Calculated properties

wurtzite InP in P63mc, under biaxial strain of -2% in the (11-20) plane by PBEsol -> lattice constant a 4.101 Å, lattice constant c 6.667 Å, density 4.897 g/cm³, mean distance to the nearest neighbour 2.516 Å, shortest distance from P to its first shell of neighbours 2.516 Å, longest distance from P to its first shell of neighbours 2.530 Å [lab value: InP (P63mc): a = 4.142, c = 6.801 Å (nanostructure, X-ray diffraction); unstrained InP (F-43m): density = 4.81 g/cm³]
indium gallium arsenide In3Ga4As7 in R3m by PBE -> lattice constant a 4.203 Å, lattice constant c 72.16 Å, density 5.180 g/cm³, mean distance to the nearest neighbour 2.529 Å
RbSO2F in P21/m, under biaxial strain of +2% in the (001) plane by PBEsol -> lattice constant a 4.820 Å, lattice constant b 6.047 Å, lattice constant c 7.067 Å, density 2.844 g/cm³, mean distance to the nearest neighbour 1.829 Å, shortest distance from S to its first shell of neighbours 1.478 Å [lab value: RbSO2F (P21/m): a = 7.175, b = 5.859, c = 4.842 Å (on the paper's own axes)]
Cd2ZnSe3 in I-4m2, +1% biaxial strain in the (001) plane by r2SCAN -> lattice constant a 4.251 Å, lattice constant c 17.86 Å, density 5.423 g/cm³, mean distance to the nearest neighbour 2.570 Å, shortest distance from Se to its first shell of neighbours 2.492 Å, longest distance from Se to its first shell of neighbours 2.651 Å